| crystal | symmetry | functional | calculated band gap in mBJ [eV] | measured |
|---|---|---|---|---|
| orthorhombic cesium lead tribromide | - | mBJ | 3.97 | - |
| PbFCl-type strontium fluoride chloride | - | mBJ | 7.76 | - |
| TiIrP | F-43m | mBJ | 1.22 | - |
| AgScP2Se6 | P-31c | mBJ | 1.90 | - |
| TlYSe2 | R-3m | mBJ | 1.63 | - |
| strontium gallium tantalate | I4/m | mBJ | 5.35 | - |
| CsLuCd2Te4 | P3m1 | mBJ | 2.24 | - |
| Cs2CuSb | Cmcm | mBJ | 1.74 | - |
| YCuTe2 | P3m1 | mBJ | 0.93 | YCuTe2 (low-temperature trigonal, P-3m1): band gap 0.6 eV (ceramic) |
| Cs2SnGeI6 | Fm-3m | mBJ | 0.51 | Cs2SnGeI6 (alloy, R3m): band gap 1.5 eV (film, optical absorption) |
| CeThO4 | P4/nmm | mBJ | 1.93 | - |